Ba4 Cu1 Mg3 in P4/mmm, #123 was studied in HSE06 hybrid DFT, where its calculated band gap equals 0.00 eV.

Within r2SCAN meta-GGA, I4 Li2 Mg1 in Cmmm, #65 is found to have a formation energy of -1.45 eV per atom.

Within DFT-LDA, S3 Sr1 in Aea2, #41 is found to have a hole mass (harmonic mean over directions) of 0.594 m_e.

Within DFT (PBEsol), Cr1 Ir10 V1 in Imm2, #44 is found to have a formation energy of -0.20 eV per atom.

β-BeO (+2% biaxial strain in the (100) plane) was studied in mBEEF, where its volume equals 7.3 Å³ per atom. Measurements on unstrained BeO (P42/mnm) find a volume of 6.97 Å³/atom (diffraction).

Ag2 Cu2 Pd5 Sn3 in Imm2, #44 (+1.2% uniaxial strain along [001]) was studied in r2SCAN meta-GGA, where its volume equals 16.3 Å³ per atom.

Al2 As2 Ga3 Sb3 in I-4m2, #119 was studied in MACE-MPA-0 (machine-learned potential), where its formation energy equals -0.24 eV per atom.

Hf2Ti2MoIr3 in I-4m2 was studied in PET-MAD-S 1.6 (machine-learned potential), where its formation energy equals -0.84 eV per atom.

CsRbMgCrH6 in P3m1 (spins alternating (10-10) planes) was studied in HSEsol, where its largest spin moment on one atom equals 1.987 μB.

Within DFT (PBEsol), S2 Se1 Te1 Zn4 in P3m1, #156 is found to have a formation energy of -0.62 eV per atom.

Au1 Se4 W2 in Fd-3m, #227 was studied in N12, where its density of states within about 0.4 eV of the Fermi level equals 1.040 states/eV per atom.

Pt2Fe5Pd in Imm2 (on the lattice of Mn2Fe5Pd) was studied in r2SCAN meta-GGA, where its density of states within about 0.2 eV of the Fermi level equals 0.738 states/eV per atom, its spin polarisation near the Fermi level equals -65.18 % and its largest spin moment on one atom equals 2.722 μB.

Co2 Ir1 W1 in Cmcm, #63 was studied in DFT (PBEsol), where its longest distance from W to its first shell of neighbours equals 2.674 Å.

TlGaF6 in R-3 was studied in r2SCAN meta-GGA, where its volume equals 13.3 Å³ per atom.

Within HSE06 hybrid DFT, Mg3 Nb2 S8 in C2/m, #12 is found to have a formation energy of -1.11 eV per atom.

C4 Cr4 Sc1 in I4/m, #87 (+1% uniaxial strain along [110], other dimensions held) was studied in r2SCAN meta-GGA, where its density of states within about 0.2 eV of the Fermi level equals 0.739 states/eV per atom, its energy relative to the unstrained cell equals 0.957 meV/atom and its uniaxial stress, positive in tension equals 3.224 GPa.

Within r2SCAN meta-GGA, NiAg7 in I4/mmm is found to have a volume of 16.4 Å³ per atom.

Within DD-PBE0, Ga2AlN3 in C2221 is found to have a calculated band gap of 3.99 eV. When Ga2AlN3 (alloy, P63mc) is measured, the band gap is 4.09 eV (film, photoluminescence peak).

Within DFT (PBEsol), B4 V1 W1 in Pmmm, #47 is found to have an elastic Debye temperature of 750.1 K.

Mn1 Ru2 Sb1 in Fm-3m, #225 was studied in optB86b-vdW+SOC, where its calculated band gap equals 0.00 eV.

Within DFT (PBEsol), Cd2 Hg2 Se1 Te3 in Cm, #8 is found to have an energy relative to the Amm2 order of -0.622 meV/atom.

Bi2 Zn1 in P-3m1, #164 was studied in vdW-DF2, where its elastic constant C33 equals 29.11 GPa, its elastic constant C44 equals 8.37 GPa, its Poisson's ratio (Hill average) equals 0.283, its longitudinal speed of sound in a polycrystal equals 2.107 km/s, its transverse speed of sound in a polycrystal equals 1.159 km/s and its elastic Debye temperature equals 118.7 K.

Within HSE06 hybrid DFT, B1 Sb1 Se1 in R-3m, #166 (remark: doubtful: it includes the strain energy of another functional's geometry) is found to have a formation energy of 0.53 eV per atom.

Within HSE06 hybrid DFT, Li1 Mg1 Pb1 Pd1 in F-43m, #216 is found to have a bulk modulus of 67 GPa.

La2ZrSn2 in Immm was studied in HSE06 hybrid DFT, where its bulk modulus equals 66 GPa.

Al1 O3 Si1 in P-31m, #162 (+0.5% biaxial strain in the (0001) plane) was studied in r2SCAN meta-GGA (remark: doubtful), where its mean electron effective mass equals 2.50 electron masses.

Within WC, CsCl-type RhMn (remark: not the ground state; doubtful: the cell's symmetry or starting geometry may have kept it from a lower structure) is found to have a density of states within about 0.4 eV of the Fermi level of 1.184 states/eV per atom and a largest spin moment on one atom of 3.366 μB. Experimentally, RhMn (tetragonal CuAu (L1_0) type, P4/mmm) has an ordered moment of 2.3 μB (for Mn, 77 K, neutron diffraction).

Ag1 Hf1 V1 in P4/nmm, #129 was studied in r2SCAN meta-GGA, where its volume equals 17.3 Å³ per atom.

Within WC, Ca2 Ga3 La1 Pd1 Pt2 in Amm2, #38 (at 9 GPa) is found to have a density of states within about 0.2 eV of the Fermi level of 0.530 states/eV per atom.

C3H3IN2O3 in P21/m, #11 (at 3 GPa) was studied in r²SCAN+D3(BJ), where its longest distance from H to its first shell of neighbours equals 1.088 Å and its change in volume equals -15.76 %.

La1 O6 Sc3 in Imm2, #44 (+1% biaxial strain in the (010) plane) was studied in r2SCAN meta-GGA, where its mean electron effective mass equals 2.10 electron masses.

CaTaO2 in C2/m (on the lattice of CaVO2) was studied in r2SCAN meta-GGA, where its density of states within about 0.4 eV of the Fermi level equals 0.378 states/eV per atom.